With DFT-r2SCAN, we obtain for a slab model of the (010) surface of Sc₂NiAs (thickness ≈ 9 Å, indices referred to the ordered cell, Pt substituted for the outermost Ni) a DOS within ~0.2 eV of E_F of 0.457 states/eV per atom, a spin polarisation of the electronic states near the Fermi level of -5.61 % and a highest spin moment of any atom of 0.198 Bohr magnetons.
With DFT-PBEsol, we obtain for RhPd₃ in I4/mmm, No. 139 an a of 3.855 Å, a c-axis length of 7.699 Å, a crystal density of 12.26 g/cc, an avg. NN distance r_NN of 2.724 Å and a shortest interatomic distance d_min of 2.724 Å.
Calculations on a neutral Se vacancy (site 4 of 5) in Cd5ZnSe5Te in Pmm2 (24-atom cell) with optB88-vdW yield a calculated max. energy gap near E_F of 0.669 eV and a calculated energy of the lowest unoccupied state relative to the highest occupied state of 0.669 eV.
Calculations on PdPtSn in P2₁/m, No. 11 with PET-OMat-S (machine-learned potential) yield an atomic volume of 17.9 Å³/atom.
With r2SCAN+rVV10, we obtain for Sc₄Cu₄PO₇ in Cm, No. 8 (dopants on nearby sites) a total spin magnetic moment of the cell of 1.959 Bohr magnetons and a highest spin moment of any atom of 0.199 Bohr magnetons.
Calculations on AcHO₂ in P2₁/m, No. 11 with BEEF-vdW yield a frequency of the lowest Γ-point optical mode (negative values denote imaginary frequencies) of 91.52 1/cm.
Calculations on a Si atom occupying an In lattice site in InGa₅P₆ in R3, No. 146 (1/4 substitution) with DFT-HSE06 yield a calculated max. energy gap near E_F of 1.907 eV and a calculated energy of the lowest unoccupied state relative to the highest occupied state of 0.000 eV.
With r2SCAN+SOC, we obtain for the (10-10) surface of Y₄PdZn₂Al in R-3m, No. 166 (7.2 Å thick) a DOS within ~0.2 eV of E_F of 0.826 states/eV per atom.
Calculations on an Al atom occupying a Zn lattice site in AuZnGe in F-43m, No. 216 (1/8 substitution) with DFT-r2SCAN yield an a of 6.074 Å, an average distance from the impurity site to the 4 nearest atoms of 2.596 Å and an atomic volume change ΔΩ/Ω_0 of -0.086 %.
With DFT-PBEsol, we obtain for Nb₈Pd in Fmmm, No. 69 an atomic volume of 17.2 Å³/atom.
With DFT (LDA), we obtain for a neutral P vacancy defect (site 4 of 5) in In₃Al₃P₅Sb in Cm, No. 8 (36-atom host supercell) (remark: doubtful) a total spin magnetic moment of the cell of 0.000 Bohr magnetons and a highest spin moment of any atom of 0.000 Bohr magnetons.
Calculations on a Re atom occupying a vanadium lattice site in zircon-type scandium orthovanadate (1/8 substitution) with DFT-HSE06 (remark: doubtful: two programs disagree under PBEsol) yield a highest spin moment of any atom of 0.890 Bohr magnetons.
Calculations on GaAl₃N₃P in Cm, No. 8 with DFT-HSE06 yield a DOS within ~0.4 eV of E_F of 0.070 states/eV per atom.
With DFT-PBEsol, we obtain for the (0 1 0) surface of Y₂CoSi₂ in C2/m, No. 12 (4.1 Å thick) a DOS within ~0.2 eV of E_F of 0.861 states/eV per atom, a spin polarisation of the electronic states near the Fermi level of 13.78 % and a highest spin moment of any atom of 0.059 Bohr magnetons.
With DFT-r2SCAN, we obtain for the (110) surface of BaCa2Mg in P4mm (11.6 Å film) a work function Φ of 2.64 eV.
Calculations on Ga₂Al₂SbP₃ in Pm, No. 6 with SevenNet-0 (machine-learned potential) yield a B_0 of 72 GPa.
Calculations on the (10-10) surface of FeCo₃Ni₈ in P-31m, No. 162 (3.7 Å thick) with GAM yield a magnetic moment per atom of 1.23 μB per atom.
With LAK, we obtain for MgAg₂SiSe₄ in I-42m, No. 121 a formation energy from the elements of -0.61 eV per atom.
With HSE06+BSE, we obtain for BaCa2MgSn2O8 in P-3 a real part of the complex refractive index at 589 nm with excitonic effects of 2.037.
Calculations on hexagonal lanthanum(III) oxide in P-3m1, No. 164 with DFT-r2SCAN yield an atomic volume of 16.4 Å³/atom. Measurements on La2O3 (Ia-3) find a volume of 18.62 Å³/atom (diffraction).
With vdW-DF-cx, we obtain for the (1 1 0) surface of RhCu₅ in P4/mmm, No. 123 (7.3 Å thick) a work function Φ of 4.75 eV.
With DFT-PBEsol, we obtain for Pd₄Au₃Sn₂ in C2/m, No. 12 an elastic Debye temperature θ_D of 216.1 K.
Calculations on a Ba atom occupying a K lattice site in potassium dichloroiodate(I) (KICl₂) in P6₃/mmc, No. 194 (1/8 substitution) with DFT-HSE06 (remark: doubtful: it includes the strain energy of another functional's geometry) yield a substitution energy E_sub of -0.95 eV.
Calculations on Sn₃P₂Se₆ in P-3, No. 147 with TM yield a formation energy from the elements of -0.22 eV per atom.